antifluorite Na₂Te by PW91 → hole mass (harmonic mean over directions) 0.605 m_e
AlBN2 (space group R3m) by GGA-PBEsol → elastic Debye temperature 1070 K
AlAs₂Ga₂P (space group I4̄m2) by GGA-PBEsol (remark: doubtful) → static dielectric constant 13.4
fluorite-type Ga₂Pt by GGA-PBEsol → electrons' mean free path at 300 K 7.751 nm
K (space group Im-3m), at 6 GPa by GGA-PBEsol → lattice constant a 4.318 Å, density 1.613 g/cm³, mean distance to the nearest neighbour 3.739 Å, shortest distance from K to its first shell of neighbours 3.739 Å, longest distance from K to its first shell of neighbours 3.739 Å, change in volume -43.08 % [observed: K (Im-3m) at ambient pressure: a = 5.2 Å, density 860 kg/m³ (at STP)]
GeHfNi (space group F4̄3m) by PET-OMat-S (machine-learned potential) → volume 16.7 Å³ per atom
CdCl₂ (space group R3̄m), +2.4% biaxial strain parallel to (0001) by HSE06@PBE → theoretical band gap 4.56 eV [observed: unstrained CdCl2 (R-3m): band gap 6.4 eV (single crystal, near-normal-incidence reflectance)]
HfNi₄Si₄Zr (space group Cmmm) by GGA-PBEsol → bulk modulus 189 GPa
L10 NiZn by GGA-PBE → volume 12.1 Å³ per atom [observed: volume 12.19 Å³/atom (diffraction)]
auricupride (AuCu₃) by GGA-PBEsol → bulk modulus 170 GPa [observed: bulk modulus 152 GPa]
Al₂Ti (space group Immm), at the lattice parameters of Al₂Cu by r²SCAN → density of states within about 0.2 eV of the Fermi level 1.024 states/eV per atom, mean Fermi velocity 3.037 10⁵ m/s
InGaN2 (space group R3m) by PET-OMat-S (machine-learned potential) → mean lattice thermal conductivity at 300 K 65.45 W/(m K), lattice thermal conductivity across the c axis at 300 K 66.98 W/(m K), lattice thermal conductivity along the c axis at 300 K 62.40 W/(m K), mean lattice thermal conductivity at 300 K with a single isotope of each element 68.48 W/(m K)
wurtzite CdTe (space group P6₃mc) by GGA-PBEsol → theoretical smallest direct gap 0.661 eV [observed: CdTe (wurtzite, P63mc): band gap 1.53 eV (nanostructure, micro-photoluminescence)]
wurtzite ZnSe (space group P63mc) by LAK → volume 23.8 Å³ per atom [observed: volume 22.39 Å³/atom (diffraction)]
Li₂O (space group Fm3̄m), (001) in-plane biaxial strain of -3%, no out-of-plane cell relaxation by GW (G0W0@PBEsol) → theoretical smallest direct gap 8.428 eV
perovskite CaCsF₃ by HSE06 → theoretical smallest direct gap 9.108 eV
AlCuRh₂ (space group P4/mmm) by LDA → density of states within about 0.2 eV of the Fermi level 0.986 states/eV per atom, mean Fermi velocity 2.759 10⁵ m/s, shear modulus (Hill average) 92.35 GPa, Young's modulus (Hill average) 244.9 GPa, elastic constant C11 392.2 GPa, elastic constant C12 115.0 GPa
cubic BaCl₂ (space group Fm3̄m) by GW (G0W0@PBE) → theoretical band gap 7.88 eV
Cd₂SeTe₂Zn (space group I4̄m2) by GGA-PBE → volume 31.5 Å³ per atom
CdIn₂ (space group Fm3̄m) by r²SCAN → formation energy 0.01 eV per atom
Ag, shear strain of +4.5% between the [110] and [001] directions by GGA-PBEsol → resistivity at 300 K 1.6 μΩ cm [observed: unstrained Ag (fcc, Fm-3m): resistivity 1.61 μΩ cm (298 K)]
2H-CSi (space group P6₃mc), (101̄0) in-plane biaxial strain of -2.25%, no out-of-plane cell relaxation by GGA-PBEsol → mean distance to the nearest neighbour 1.855 Å, shortest distance from C to its first shell of neighbours 1.855 Å, longest distance from C to its first shell of neighbours 1.865 Å
C₂NbSi (space group P4̄m2) by GGA-PBEsol → bulk modulus 209 GPa
anatase O₂Ti (space group I4₁/amd) by GGA-PBEsol → bulk modulus 190 GPa [observed: bulk modulus 179 GPa (anatase, single crystal, 298 K, high-pressure single-crystal X-ray diffraction)]
CuAu-type BiNa by LDA → volume 26.6 Å³ per atom
AgGa₂Ti (space group P4/mmm) by revPBE → density of states within about 0.2 eV of the Fermi level 0.440 states/eV per atom, mean Fermi velocity 4.855 10⁵ m/s
GeNiZr half-Heusler by GGA-PBEsol → theoretical band gap 0.70 eV
anatase-type O₂Sn (space group I4₁/amd) by PET-OMAD-S (machine-learned potential) (remark: without LO-TO splitting) → highest zone-center phonon frequency 719 cm⁻¹ [observed: O2Sn (rutile, P42/mnm): highest zone-centre phonon 782 cm⁻¹ (single crystal, B2g)]
antifluorite K₂Te by HSE06@PBE → theoretical band gap 2.97 eV
AlBaGeH (space group P3m1) by PBE0@PBE (remark: doubtful: the step to a band edge, which was taken from another method's bands, may not hold here) → theoretical band gap 1.66 eV
B1 BaSe, +0.5% biaxial strain parallel to (001) by PET-MAD-S 1.6 (machine-learned potential) → energy relative to the unstrained cell 0.587 meV/atom, mean in-plane stress, positive in tension 0.491 GPa
AlInSb2 (space group P-4m2) by LAK → hole mass (harmonic mean over directions) 0.112 m_e, energy of mixing from AlSb and InSb in the F-43m structure 13.84 meV/atom